First-principles data

* Li2NbBiO6 (space group R-3): DFT-PBE elastic stiffness coefficient c13 83.99 GPa, elastic stiffness coefficient c33 191.0 GPa, elastic stiffness coefficient c44 86.12 GPa, polycrystalline Poisson's ratio ν (Hill average) 0.241, polycrystalline longitudinal sound velocity 6.069 km/s, polycrystalline transverse sound velocity 3.545 km/s
* Pb2RuFeO6 (space group Fm-3m): DFT-PBE (remark: not the ground state) mean atomic volume 12.6 Å^3/atom
* ordered ZrSSe0.5Te0.5 (space group Pm): PBE+D3(BJ) (remark: without LO-TO splitting) maximum zone-center phonon frequency (no LO-TO splitting) 305 cm^-1
* AlB2N3 (space group Cm): DFT-PBE cell parameter a 5.832 Å, cell length b 2.640 Å, unit-cell edge length c 7.060 Å
* Co2PtCu (space group Pmmm), (110) surface, 6.3 Å film: DFT-PBEsol DOS within ~0.2 eV of EF 1.163 states/eV per atom, near-EF spin polarization -71.42 %, maximum site-projected spin moment 1.817 μ_B
* NaNO2(010) surface (space group Imm2), 5.5 Å thin film: DFT-PBE electron affinity (EA) 3.80 eV
* Ta3W4 (space group R3), neutral W vacancy (site 2 of 2), W-rich limit, 35-atom supercell: optB88-vdW (remark: doubtful: it includes the strain energy of another functional's geometry) defect formation energy 3.88 eV
* SiC (space group P3m1), (11-20) surface, 6.2 Å film: PET-OMat-S (machine-learned potential) surface energy 2.62 J/m²; vs lab value: SiC (hexagonal, P63mc): mean surface energy = 3 J/m²
* Co3Pd2 (space group C2/m): DFT-PBEsol mean atomic volume 12.2 Å^3/atom
* HfVNiSi2 (space group I-4m2), (100) surface, 7.5 Å film: DFT-PBE (remark: doubtful: it includes the strain energy of another functional's geometry) surface energy 1.97 J/m²
* NaLi3H4 (space group Pm-3m): DFT (r2SCAN) calculated VBM–CBM gap 4.10 eV
* ordered Sn0.5Ge0.5O2(110) surface (space group I4_1md), 4.7 Å thin film: PBE+D3 electron affinity (EA) 6.11 eV
* GaAl6BP8 (space group P-42m), neutral Al vacancy (site 2 of 3), 32-atom cell: DFT (LDA) (remark: doubtful: the moment doesn't fit the electron count, so bands are partly filled on this k-mesh) total magnetization of the cell 0.732 μ_B, maximum site-projected spin moment 0.124 μ_B
* TaMoS4 (space group P-6m2), substitutional Cr on the Mo site, +1% biaxial strain in the (0001) plane, 1/4 doping: r2SCAN+rVV10 (remark: doubtful: the cells may differ in a second way, such as a distortion that only some of them made, so their differences needn't come from the stated change) ΔE_sub 1.35 eV
* In4Te2SeS (space group Cm): HSE06@PBE calculated VBM–CBM gap 0.58 eV
* IrPt2Pd2Ni3Si4 (space group Pm): optB86b-vdW DOS within ~0.4 eV of EF 0.296 states/eV per atom
* ordered Ge2.5Si0.5N4 (space group I-4), neutral N vacancy (next to 3 Ge), calculated in a cell of 28 atoms: AM05 (remark: doubtful: the moment doesn't fit the electron count, so bands are partly filled on this k-mesh) total magnetization of the cell 0.831 μ_B, maximum site-projected spin moment 0.254 μ_B
* Zn2SnO4(010) surface (space group Pbam), 4.9 Å thin film: HSE06@PBE electron affinity (EA) 4.10 eV; vs lab value: Zn2SnO4 (Fd-3m): electron affinity = 4.33 eV
* Ti2CuAl3 (space group Cm), (010) surface, 5.8 Å film: DFT (r2SCAN) calculated VBM–CBM gap 0.00 eV
* ordered In0.5Al0.5Sb (space group R3m): PET-OMat-S (machine-learned potential) ΔEf -0.11 eV atom⁻¹
* Hf3S2Se2Te2 (space group C2/m), 2D sheet, N = 2 layers: DFT (r2SCAN) vacuum work function 4.94 eV
* MgZn2O3 (space group P3m1), substitutional N on the O site (site 3 of 6), with 16.7% nitrogen: PW91 total magnetization of the cell 0.968 μ_B, maximum site-projected spin moment 0.862 μ_B
* Li2GeWO6 (space group R-3): DFT-PBE elastic stiffness coefficient c13 106.4 GPa, elastic stiffness coefficient c33 316.8 GPa, elastic stiffness coefficient c44 117.8 GPa, polycrystalline Poisson's ratio ν (Hill average) 0.224, polycrystalline longitudinal sound velocity 7.012 km/s, polycrystalline transverse sound velocity 4.180 km/s
* TiN (space group I4/mmm): DFT-PBE mean atomic volume 9.6 Å^3/atom; vs lab value: TiN (Fm-3m): volume = 9.49 Å³/atom (diffraction)